DFT results

Crystal & Space group & System & Functional & Remark & Result & measured \\
\hline
monoclinic PbSi3C & C2/m & at 2 GPa & rev-vdW-DF2 & - & average DOS within approximately ±0.2 eV of the Fermi level 0.214 states/eV per atom & - \\
hexagonal WCrTe4 & P-6m2 & - & LDA & - & average DOS within approximately ±0.2 eV of the Fermi level 0.552 states/eV per atom; spin polarization around the Fermi energy 34.75 %; highest spin moment of any atom 1.941 μ_B & - \\
LiCuPbN2 & P-4m2 & - & WC & doubtful & average DOS within approximately ±0.2 eV of the Fermi level 0.165 states/eV per atom & - \\
HfTaCSi & R3m & - & LDA & - & average DOS within approximately ±0.2 eV of the Fermi level 0.569 states/eV per atom; mean magnitude of the group velocity on the Fermi surface 4.481 10⁵ m/s & - \\
β-cobalt & - & - & WC & - & average DOS within approximately ±0.2 eV of the Fermi level 1.133 states/eV per atom; mean magnitude of the group velocity on the Fermi surface 3.785 10⁵ m/s; spin polarization around the Fermi energy -73.26 %; highest spin moment of any atom 1.672 μ_B; polycrystalline shear modulus in the Voigt-Reuss-Hill approximation 109.6 GPa; Hill Young's modulus EH 286.3 GPa & Young's modulus 199.7 GPa (β (fcc), 298 K); Co (P63/mmc): shear modulus 76.5 GPa; Co (cubic close-packed (fcc), nanocrystalline, Fm-3m): ordered moment 1.8 μB (film, 21.6 nm, for Co, 300 K, SQUID magnetometry) \\
rhombohedral ferric oxide & R-3c & -3% biaxial strain in the (0001) plane, other dimensions held & PBEsol & - & average DOS within approximately ±0.2 eV of the Fermi level 0.734 states/eV per atom; spin polarization around the Fermi energy -99.54 %; highest spin moment of any atom 0.923 μ_B; E_strain 34.05 meV atom⁻¹; ⟨σ∥⟩ (tension positive) -21.45 GPa & unstrained Fe2O3 (R-3c): ordered moment 4.6 μB (for Fe) \\
tetragonal MnCuCd2 & P4/mmm & - & r2SCAN & - & average DOS within approximately ±0.2 eV of the Fermi level 0.381 states/eV per atom; mean magnitude of the group velocity on the Fermi surface 7.474 10⁵ m/s; spin polarization around the Fermi energy -31.04 %; highest spin moment of any atom 3.951 μ_B & - \\
TaNb2C3 & Amm2 & - & PBE & - & average DOS within approximately ±0.2 eV of the Fermi level 0.825 states/eV per atom & - \\
SnMoSe4 & P2/m & - & LDA & - & average DOS within approximately ±0.2 eV of the Fermi level 0.550 states/eV per atom & - \\
monoclinic Fe3CoPt4 & C2/m & +1% uniaxial strain along [001] & PBEsol & - & average DOS within approximately ±0.2 eV of the Fermi level 0.653 states/eV per atom; spin polarization around the Fermi energy -40.39 %; highest spin moment of any atom 3.059 μ_B & - \\
trigonal WMoCSi & P3m1 & +2% biaxial strain in the (0001) plane, other dimensions held & PBEsol & - & average DOS within approximately ±0.2 eV of the Fermi level 0.358 states/eV per atom; mean magnitude of the group velocity on the Fermi surface 4.210 10⁵ m/s; E_strain 17.87 meV atom⁻¹; ⟨σ∥⟩ (tension positive) 11.38 GPa & - \\
CoAgSi2 & Pmc21 & -2% biaxial strain in the (100) plane & revPBE & - & average DOS within approximately ±0.2 eV of the Fermi level 0.355 states/eV per atom & - \\
palladium & - & - & LDA & - & average DOS within approximately ±0.2 eV of the Fermi level 2.047 states/eV per atom; mean magnitude of the group velocity on the Fermi surface 3.097 10⁵ m/s & - \\
orthorhombic CoNiGeSi & Pmc21 & - & PBE & - & average DOS within approximately ±0.2 eV of the Fermi level 0.344 states/eV per atom & - \\
rhombohedral La2CoNi & R3m & at 2 GPa & PBE & - & average DOS within approximately ±0.2 eV of the Fermi level 1.217 states/eV per atom & - \\
orthorhombic Ni3AgCu2Bi2 & Pmm2 & -1.6% uniaxial strain along [010] & PBE & - & average DOS within approximately ±0.2 eV of the Fermi level 0.635 states/eV per atom; E_strain 0.672 meV atom⁻¹; uniaxial stress (tension positive) -0.654 GPa & - \\
beta-tin germanium & - & - & PBEsol & - & average DOS within approximately ±0.2 eV of the Fermi level 0.413 states/eV per atom; mean magnitude of the group velocity on the Fermi surface 13.26 10⁵ m/s & - \\
B2NAs & C2/m & on the lattice of B2NP & LDA & doubtful: the cells may differ in a second way, such as a distortion that only some of them made, so their differences needn't come from the stated change & average DOS within approximately ±0.2 eV of the Fermi level 0.273 states/eV per atom & - \\
orthorhombic NbRuIrCo & Pmmm & - & PW91 & - & average DOS within approximately ±0.2 eV of the Fermi level 0.799 states/eV per atom; mean magnitude of the group velocity on the Fermi surface 4.209 10⁵ m/s & - \\
rhombohedral Co3RuSi4 & R3 & - & PBEsol & - & average DOS within approximately ±0.2 eV of the Fermi level 0.594 states/eV per atom; spin polarization around the Fermi energy -38.48 %; highest spin moment of any atom 0.256 μ_B & - \\
cubic Sc3TiN4 & Pm-3m & - & r²SCAN+rVV10 & - & average DOS within approximately ±0.2 eV of the Fermi level 0.164 states/eV per atom & - \\
hexagonal Pt6PbSi2 & P-62m & on the lattice of Pt6GeSi2 & optB88-vdW & - & average DOS within approximately ±0.2 eV of the Fermi level 0.209 states/eV per atom & - \\
tetragonal Zr3Ga2 & P4/mbm & +1.5% shear strain between [100] and [001] & r2SCAN & - & average DOS within approximately ±0.2 eV of the Fermi level 1.051 states/eV per atom; E_strain 1.260 meV atom⁻¹; shear stress 1.365 GPa & - \\
rhombohedral HfTiCSi & R3m & - & PBE & - & average DOS within approximately ±0.2 eV of the Fermi level 0.414 states/eV per atom; mean magnitude of the group velocity on the Fermi surface 4.671 10⁵ m/s & - \\
TiSe2 & - & sheet, -1% biaxial strain in its plane & PBEsol & - & average DOS within approximately ±0.2 eV of the Fermi level 0.330 states/eV per atom; E_strain 1.616 meV atom⁻¹; mean in-plane 2D stress (positive = tensile) -0.834 N/m & - \\
hexagonal CoCu & P-6m2 & +2.25% biaxial strain in the (10-10) plane, other dimensions held & LDA (VWN) & - & average DOS within approximately ±0.2 eV of the Fermi level 1.147 states/eV per atom; mean magnitude of the group velocity on the Fermi surface 2.901 10⁵ m/s; spin polarization around the Fermi energy -68.29 %; highest spin moment of any atom 1.569 μ_B & - \\
tetragonal TaTiRu2 & P4/mmm & +4.5% shear strain between [110] and [001] & PBE & doubtful & average DOS within approximately ±0.2 eV of the Fermi level 0.876 states/eV per atom & - \\
trigonal Cu2ZnSnO4 & P-3m1 & - & PBE & doubtful: the smearing may have much effect on the result & average DOS within approximately ±0.2 eV of the Fermi level 0.576 states/eV per atom; highest spin moment of any atom 0.001 μ_B & - \\
rhombohedral HfWC2 & R-3m & +2% uniaxial strain along [1-100], other dimensions held & PBE & - & average DOS within approximately ±0.2 eV of the Fermi level 0.292 states/eV per atom; mean magnitude of the group velocity on the Fermi surface 5.887 10⁵ m/s; E_strain 7.705 meV atom⁻¹; uniaxial stress (tension positive) 10.72 GPa & - \\
monoclinic Ni2GeSi & P21 & +0.5% biaxial strain in the (001) plane & r2SCAN & - & average DOS within approximately ±0.2 eV of the Fermi level 0.333 states/eV per atom; E_strain 0.283 meV atom⁻¹; ⟨σ∥⟩ (tension positive) 0.757 GPa & - \\
orthorhombic Ba3Al2Si2 & Immm & +3% biaxial strain in the (010) plane & PBE & - & average DOS within approximately ±0.2 eV of the Fermi level 0.463 states/eV per atom & - \\
monoclinic Hf2TaNbN4 & P2/m & at 8 GPa & MS2 & - & average DOS within approximately ±0.2 eV of the Fermi level 0.323 states/eV per atom & - \\